compound  space group  case  functional  remark  result  lab value
tantalum pentoxide  Pmmn, No. 59  -  DD-r²SCANH  -  calculated widest gap near the Fermi level 4.546 eV; calculated gap between filled and empty levels 4.546 eV  Ta2O5 (phase not stated): band gap = 4.0 eV (n-type)
PbB2ZrO6  R-3, No. 148  neutral B interstitial (B_{i}), 30-atom host supercell  BEEF-vdW  -  calculated widest gap near the Fermi level 2.604 eV; calculated gap between filled and empty levels 0.526 eV  -
MgZnSe2  Cm, No. 8  Cd substitutional on Zn (Cd_{Zn}) (site 1 of 4), 1 in every 8 substituted  optB86b-vdW  -  calculated widest gap near the Fermi level 1.634 eV; calculated gap between filled and empty levels 1.634 eV  -
Zn2SnSiN4  Pmn21  -  r²SCAN+rVV10  -  calculated widest gap near the Fermi level 1.601 eV; calculated gap between filled and empty levels 1.601 eV  -
ZnBi2F12  -  neutral F vacancy defect (Vac_{F}) (site 1 of 6) in a sheet, 30-atom host supercell  LDA  -  calculated widest gap near the Fermi level 3.731 eV; calculated gap between filled and empty levels 0.000 eV  -
Cd4S3Te  Pm, No. 6  neutral S antisite on the Te site (S_{Te}), 32-atom host supercell  r²SCAN+rVV10  -  calculated widest gap near the Fermi level 0.968 eV; calculated gap between filled and empty levels 0.968 eV  -
LiLa2MoO6  P21/c  S substituting for O (site 2 of 3), 1 in 24  HSE06  -  calculated widest gap near the Fermi level 1.804 eV; calculated gap between filled and empty levels 1.804 eV; net spin moment of the cell 4 μB; largest spin moment on one atom 0.565 μB  -
Li4NCl  C2/m, No. 12  with -1.5% equibiaxial strain parallel to (10-10) in the ordered crystal's frame  HSE06@PBE  -  calculated widest gap near the Fermi level 2.834 eV; calculated gap between filled and empty levels 2.834 eV  -
Y3Sc5N8  Cm, No. 8  C substitutional on N (C_{N}) (site 4 of 8), 1 in every 16 substituted  HSE06  -  calculated widest gap near the Fermi level 0.509 eV; calculated gap between filled and empty levels 0.000 eV  -
Ag2SnSe3  Cm, No. 8  -  HSE06  -  calculated widest gap near the Fermi level 0.775 eV; calculated gap between filled and empty levels 0.775 eV  Ag2SnSe3 (phase not stated): band gap = 0.81 eV (293 K, photoelectric measurements)
ZnPS3  R-3, No. 148  O substitutional on S (O_{S}), 1 in every 24 substituted  HSE06+D3(BJ)  -  calculated widest gap near the Fermi level 3.274 eV; calculated gap between filled and empty levels 3.274 eV  undoped ZnPS3 (C2/m): band gap = 3.5 eV
orthorhombic CaZrO3  Pnma  C substituting for O (3-fold site), 1 in 24  r²SCAN+rVV10  doubtful  calculated widest gap near the Fermi level 1.191 eV  -